{"compound": "La6C2BiSb", "space_group": "Fm-3m", "method": "HSE", "energy of formation [eV per atom]": -0.64}
{"compound": "TaMo4", "space_group": "C2/m", "method": "optB88-vdW", "density of states within about 0.2 eV of the Fermi level [states/eV per atom]": 0.533}
{"compound": "Sc5BiSe4", "space_group": "Immm, #71", "system": "+0.5% biaxial strain parallel to (001)", "method": "SevenNet-0 (machine-learned potential)", "volume [Å³ per atom]": 22.2}
{"compound": "Sr2Pd3ZnGa4", "space_group": "P-4m2", "method": "GGA-PBEsol", "volume [Å³ per atom]": 19.6}
{"compound": "BiTlSeTe", "space_group": "P-6m2, #187", "method": "r²SCAN", "elastic Debye temperature [K]": 154.1}
{"compound": "Sn6GeSi5", "space_group": "P3m1, #156", "system": "+0.75% biaxial strain parallel to (11-20)", "method": "r²SCAN", "strain normal to the (11-20) plane [%]": -0.513}
{"compound": "CoNi3Ag4", "space_group": "R3m, #160", "method": "EAM (force field)", "remark": "without LO-TO splitting", "top optical phonon [cm⁻¹]": 259}
{"compound": "SrPd5", "space_group": "F-43m, #216", "method": "HISS", "volume [Å³ per atom]": 18.1, "measured": "SrPd5 (P6/mmm): volume = 18.66 Å³/atom (diffraction)"}
{"compound": "Zr4PtSi4", "space_group": "C2/m", "method": "r²SCAN", "mean distance from the Pt site to its 4 nearest neighbours [Å]": 2.421}
{"compound": "C2CdN2Se2", "space_group": "P21/c", "method": "optB88-vdW", "volume [Å³ per atom]": 20.4}
{"compound": "CuInSi2O6", "space_group": "R3, #146", "system": "(0001) in-plane biaxial strain of +1%, no out-of-plane cell relaxation", "method": "M06-SX", "calculated band gap [eV]": 2.82}
{"compound": "Ti3Co5", "space_group": "P4/mmm", "method": "r²SCAN", "density of states within about 0.2 eV of the Fermi level [states/eV per atom]": 0.626, "spin polarisation near the Fermi level [%]": -3.79, "shear modulus (Hill average) [GPa]": 93.50, "Young's modulus (Hill average) [GPa]": 235.9, "elastic constant C11 [GPa]": 270.6, "elastic constant C12 [GPa]": 120.8}
{"compound": "AlGa4NAs4", "space_group": "R3m", "method": "PET-MAD-S 1.6 (machine-learned potential)", "bulk modulus [GPa]": 78}
{"compound": "CoZr4N5", "space_group": "I4/m, #87", "system": "ferromagnetic", "method": "rev-vdW-DF2", "remark": "doubtful: it includes the strain energy of another functional's geometry", "energy of formation [eV per atom]": -1.54}
{"compound": "RaIrNiSe6", "space_group": "P-6m2", "method": "GGA-PBEsol", "energy of formation [eV per atom]": -0.45}
{"compound": "FeCo4Pt", "space_group": "P6/mmm, #191", "method": "HSE", "net moment [μB per atom]": 1.87}
{"compound": "WRh4Al3", "space_group": "I4/mmm, #139", "method": "HSE", "remark": "doubtful: it includes the strain energy of another functional's geometry", "energy of formation [eV per atom]": -0.84}
{"compound": "Ni7Cu2", "space_group": "P-31m, #162", "system": "under 8 GPa pressure", "method": "GGA-PBEsol", "volume [Å³ per atom]": 10.2}
{"compound": "MnPd", "space_group": "P4/mmm, #123", "system": "under 12 GPa pressure", "method": "r²SCAN", "remark": "not the ground state; doubtful: it relaxed to a cell whose proportions differ from the given one's by over 8%", "calculated band gap [eV]": 0.00}
{"compound": "Na2FeC5N6H4O3", "space_group": "Pnnm", "method": "HSE", "calculated smallest direct gap [eV]": 4.026, "hole mass (harmonic mean over directions) [m_e]": 4.351, "measured": "optical gap = 2.45 eV (single crystal, along a, 100 K, polarized absorption)"}
{"compound": "Ga5Al3N8", "space_group": "R3m, #160", "method": "GGA-PBEsol", "hole mass (harmonic mean over directions) [m_e]": 0.583}
{"compound": "LuMgSn2", "space_group": "P4/nmm, #129", "method": "r2SCAN+D3(BJ)", "density of states within about 0.2 eV of the Fermi level [states/eV per atom]": 0.470}
{"compound": "LuNi5", "space_group": "P6/mmm", "system": "+3% uniaxial strain along [0001]", "method": "DFT-LDA", "net moment [μB per atom]": 0.16}
{"compound": "Zr2IrRu3", "space_group": "R-3m, #166", "system": "+0.75% biaxial strain parallel to (0001)", "method": "WC", "calculated band gap [eV]": 0.00}